Calculated properties

PBE run on Ag3CuAl8 [C222], -0.8% biaxial strain in the (001) plane finished: volume per atom = 17.0 Å^3/atom
r²SCAN run on WC-type MoP, -1.5% biaxial strain in the (0001) plane finished: theoretical bandgap energy = 0.00 eV [experiment: unstrained MoP (P-6m2): band gap = 0 eV (a metal, no gap)]
rVV10 run on AlAs2B [C2/m] finished: density of states within about 0.2 eV of the Fermi energy = 0.097 states/eV per atom
LDA run on GaSbP6 [R3m], +2% biaxial strain in the (0001) plane, other dimensions held finished: density of states within about 0.2 eV of the Fermi energy = 0.194 states/eV per atom
PBEsol run on ordered Ge0.5Si0.5O2 [Cmmm], +0.8% uniaxial strain along [100] finished: theoretical E_g^dir = 2.997 eV
PBE+D3(BJ) run on ordered InSe0.5S0.5 [Pm], Pm order with 50% unlike pairs finished: volume per atom = 27.8 Å^3/atom
PBE run on ordered Cd0.5Hg0.5Se [P3m1], -2.4% uniaxial strain along [1-100] finished: elastic strain energy = 2.084 meV/atom, stress along the uniaxial loading direction (positive for tension) = -0.890 GPa
PBE+U run on CsBiV2O7 [Pmc21] finished: maximum local spin moment = 0.000 μ_B
PET-MAD-S 1.6 (machine-learned potential) run on Ta4VCN4 [Cm] finished: formation energy = -1.20 eV per atom
PBEsol run on AlH6Li3 [R-3], +3% uniaxial strain along [0001], other dimensions held finished: minimum optical phonon frequency ω_min at the Γ point (imaginary modes negative) = 184.2 cm^-1, average ε_∞ = 3.946, static refractive index n(0) averaged over directions = 1.986, Δn (n_e − n_o) = -0.034
PBEsol run on chalcopyrite MgSiN2 [I-42d] finished: volume per atom = 10.6 Å^3/atom
revPBE run on ordered Mg0.5Zn0.5Se0.75Te0.25 [Cm] finished: electron effective mass = 0.14 m0
PBE+D3(BJ) run on ordered Sn1.5Ge0.5C [I-4m2], +2% uniaxial strain along [110] (remark: doubtful) finished: density of states within about 0.2 eV of the Fermi energy = 0.085 states/eV per atom
HSE06@PBE run on Al3GaIn2N6 [Cm] finished: theoretical bandgap energy = 2.61 eV
PBEsol run on AlAs3In2 [P3m1] finished: volume per atom = 26.4 Å^3/atom
PBEsol run on LaNbO6Pb2 [P4/mmm] finished: formation energy = -1.96 eV per atom
PBEsol run on CW [P63mc] (remark: without LO-TO splitting) finished: maximum zone-center phonon frequency (no LO-TO splitting) = 727 cm^-1
PBE0@PBE run on In3GaSe2S2 [P3m1] finished: theoretical bandgap energy = 1.70 eV
WC run on BiO6RuV2 [R3] (remark: not the ground state) finished: magnetic moment per atom = 0.01 μB per atom
HSE06@PBE run on Ca3ZnO4 [Imm2] finished: theoretical E_g^dir = 3.749 eV
PBEsol run on CuPt-ordered InGaAs2 [R3m], +3.6% biaxial strain in the (0001) plane finished: volume per atom = 26.9 Å^3/atom
GFN1-xTB (tight binding) run on Mo2ReS8W [Pmm2], -0.75% uniaxial strain along [001] (remark: doubtful: it relaxed to a cell whose proportions differ from the given one's by over 8%) finished: density of states within about 0.4 eV of the Fermi energy = 0.212 states/eV per atom, elastic strain energy = 0.395 meV/atom, stress along the uniaxial loading direction (positive for tension) = -0.858 GPa
PBEsol run on GeLi2PbSe4 [I-4] finished: formation energy = -0.62 eV per atom
r²SCAN run on ordered BaZr0.5Ti0.5O3 [P4/mmm], +2% biaxial strain in the (110) plane finished: out-of-plane strain ε_⊥ for the (110) orientation = -1.151 %
r²SCAN run on IrRhAl6 [P-6m2], on the lattice of IrRhCu6 finished: mean nearest-neighbour (NN) spacing = 2.566 angstrom, mean distance between the aluminum site and the 12 closest atoms = 2.585 angstrom
PBEsol run on ordered Ta0.25Nb0.75As0.25P0.75 [Cm] finished: length of lattice vector a = 11.85 angstrom, b-axis length = 3.352 angstrom, lattice parameter c = 6.685 angstrom, mass per unit volume = 8.179 g/cm3, mean nearest-neighbour (NN) spacing = 2.523 angstrom, lattice parameter β (conventional cell) = 106.4 deg
r²SCAN run on S2Ta, sheet finished: minimum optical phonon frequency ω_min at the Γ point (imaginary modes negative) = 225.0 cm^-1
PBE run on ordered CrI0.5Br2.5, sheet, +2% biaxial strain in its plane (remark: doubtful) finished: electron affinity χ = 4.66 eV
PBEsol run on ordered Sn0.5Si0.5O2 [Cmmm], -1% biaxial strain in the (001) plane finished: volume per atom = 9.8 Å^3/atom
PBE+D3(BJ) run on WReS3Se [P3m1] finished: formation energy = -0.61 eV per atom
r²SCAN run on Fe7Ru [P-6m2], at 16 GPa finished: length of lattice vector a = 4.881 angstrom, lattice parameter c = 3.846 angstrom, mass per unit volume = 10.30 g/cm3, mean nearest-neighbour (NN) spacing = 2.370 angstrom, smallest first-neighbour distance of iron = 2.350 angstrom, maximum distance from Fe to its first-shell neighbors = 2.531 angstrom
PBE run on GeHfO4 [P-4m2], on the lattice of HfVO4 finished: electron effective mass = 0.23 m0